DFT results

## Si2O3Cl2 (R-3)
r2SCAN+rVV10 results
modulus of elasticity in shear: 9 GPa
elastic modulus (E): 23 GPa

## triclinic Au4Sb4P8IF47 (#1)
HSE06+D3 results
total magnetic moment per atom: 0.00 Bohr magnetons per atom

## monoclinic Tb4O4(O2)Cl2 (#12)
HSE results
mean atomic volume: 17.2 Å^3/atom

## Bi5O7I (Ibca)
r²SCAN results
optical dielectric constant calculated with r2SCAN: 5.52

## orthorhombic Zr-Pt-Au compound Zr4Pt13Au3 (#25)
r²SCAN results
formation energy: -0.88 eV atom⁻¹

## monoclinic Mn-Fe-Ga compound MnFe3Ga (10-2) (#11)
r²SCAN results
surface energy: 1.98 J/m2

## CaGaB3O7 (Cmme)
a search for surface states (r2SCAN) results
remark: may differ on a face or cut of like energy
theoretical portion of the bandgap spanned by surface states: 0.89 eV
theoretical extension of filled surface states into the gap from the valence band edge: 0.23 eV
theoretical intrusion of empty surface bands into the bulk gap: 0.66 eV

## tetragonal Na18Ca2Mg20RhBi19 (001) (#75)
r²SCAN results
remark: on the Na side of (001), next to Rh
Ea(CH4(g) dissociative adsorption, r2SCAN): 0.56 eV
ΔE‡_diss(CH4*, r²SCAN): 0.66 eV
ETS(CH4 dissociation, r²SCAN): 0.56 eV

## NaAgAl2(CO3)2(OH)4 (C2/m)
HSE results
theoretical smallest direct band-gap energy Eg,dir: 5.30 eV
theoretical band-gap energy (incl. SOC): 5.08 eV

## Sm2Ni2Si2I (P-4m2)
GGA-PBEsol results
PBEsol energy gap between non-f states at the valency found in the Hubbard-I limit: 0.0 eV

## tetragonal barium magnesium silicide BaMgSi (#129)
optB86b-vdW results
calculated density: 3.80 g/cm3
formation energy ΔEcp relative to the most competing phases: -85 meV per atom
DOS at the Fermi level: 0.11 per eV per atom
observed: density = 3.81 g/cm³ (anti-PbFCl type, directly measured density)

## Cu3(BO3)2 (I-4)
r2SCAN+U+rVV10 results
mean atomic volume: 10.4 Å^3/atom
observed: Cu3(BO3)2 (P-1): volume = 10.25 Å³/atom (diffraction)

## cubic yttrium bismuth antimonide Y4Bi3Sb (#221)
r2SCAN+rVV10 results
calculated density: 7.46 g/cm3
formation energy ΔEcp relative to the most competing phases: 3 meV per atom
atomization energy per atom: 4.68 eV atom⁻¹
DOS at the Fermi level: 0.10 per eV per atom

## orthorhombic Rb2GeBr4 (#62)
derived from HSE06, and from the study of self-trapping (r2SCAN, with the carrier's self-interaction removed) results
theoretical energy gap minus the level depth of the self-trapped hole polaron: 1.89 eV

## rhombohedral CdZnSeS (#160)
r²SCAN results
total magnetic moment per atom: 0.00 Bohr magnetons per atom

## rhombohedral lutetium tin niobium oxide LuSn2NbO6 (#146)
r²SCAN results
bulk modulus: 29 GPa